DFT results

| Compound | Space group | Theory | Mean atomic volume at T = 300 K from a machine-learned force field with lattice vibrations [Å3/atom] | lab value |
|---|---|---|---|---|
| orthorhombic InRh₂Tb₂ | Immm | a learned potential, at 300 K with vibrations, on a structure that the potential relaxed and DFT didn't | 21.15 | - |
| orthorhombic Ga₃MgEr | Cmcm | a learned potential, at 300 K with vibrations, on a structure that the potential relaxed and DFT didn't | 20.52 | - |
| CuAuSn | Pnma | a learned potential, at 300 K with vibrations, on a structure that the potential relaxed and DFT didn't | 18.15 | - |
| Mg3Rh5Si2 | P4/mbm | a learned potential, at 300 K with vibrations, on a structure that the potential relaxed and DFT didn't | 14.80 | - |
| TbNi2Sn | P63/mmc | a learned potential, at 300 K with vibrations, on a structure that the potential relaxed and DFT didn't | 17.70 | - |
| hexagonal MnLuC₂ | P6₃/mmc | a learned potential, at 300 K with vibrations, on a structure that the potential relaxed and DFT didn't | 11.65 | - |
| orthorhombic Ni₃Gd₂B₆ | Cmmm | a learned potential, at 300 K with vibrations, on a structure that the potential relaxed and DFT didn't | 10.76 | - |
| monoclinic NiLi₂O₃ | C2/m | a learned potential, at 300 K with vibrations, on a structure that the potential relaxed and DFT didn't | 8.01 | - |
| tetragonal ordered Cu₂As₀.₅P₀.₅ | P4/mmm | a learned potential, at 300 K with vibrations, on a structure that the potential relaxed and DFT didn't | 14.59 | - |
| hexagonal Nb₂Zr₃Ge₃B | P6₃/mcm | a learned potential, at 300 K with vibrations, on a structure that the potential relaxed and DFT didn't | 16.65 | - |
| orthorhombic SnCaSr | Pnma | a learned potential, at 300 K with vibrations, on a structure that the potential relaxed and DFT didn't | 34.74 | volume 35.12 Å³/atom (diffraction) |
| tetragonal Ni₂PrAs₂ | I4/mmm | a learned potential, at 300 K with vibrations, on a structure that the potential relaxed and DFT didn't | 16.59 | - |
| Sc2Zr3Sn3B | P63/mcm | a learned potential, at 300 K with vibrations, on a structure that the potential relaxed and DFT didn't | 20.16 | - |
| Zn2V3IO12 | P21 | a learned potential, at 300 K with vibrations, on a structure that the potential relaxed and DFT didn't | 10.96 | - |
| δ-Ga₃Ni₅ | - | a learned potential, at 300 K with vibrations, on a structure that the potential relaxed and DFT didn't | 11.78 | volume 11.92 Å³/atom (diffraction) |
| orthorhombic AlMn₄B₄ | Immm | a learned potential, at 300 K with vibrations, on a structure that the potential relaxed and DFT didn't | 8.84 | - |
| hexagonal Ga₃Mo₂Zr₃B | P6₃/mcm | a learned potential, at 300 K with vibrations, on a structure that the potential relaxed and DFT didn't | 16.29 | - |
| orthorhombic NiSi₄P₃ | Pmm2 | a learned potential, at 300 K with vibrations, on a structure that the potential relaxed and DFT didn't | 17.90 | - |
| orthorhombic Al₈Os₃TiY₂ | Cmcm | a learned potential, at 300 K with vibrations, on a structure that the potential relaxed and DFT didn't | 17.07 | - |
| tetragonal LuB₂C₂ | P4/mbm | a learned potential, at 300 K with vibrations, on a structure that the potential relaxed and DFT didn't | 9.69 | volume 9.76 Å³/atom (diffraction) |
| hexagonal PdMo₄P₅ | P6₃/mmc | a learned potential, at 300 K with vibrations, on a structure that the potential relaxed and DFT didn't | 14.53 | - |
| hexagonal Bi₃CoZr₅ | P6₃/mcm | a learned potential, at 300 K with vibrations, on a structure that the potential relaxed and DFT didn't | 21.45 | - |
| O3-FeLiO₂ | - | a learned potential, at 300 K with vibrations, on a structure that the potential relaxed and DFT didn't | 9.12 | - |
| tetragonal InCu₂Y₂ | P4/mbm | a learned potential, at 300 K with vibrations, on a structure that the potential relaxed and DFT didn't | 21.09 | - |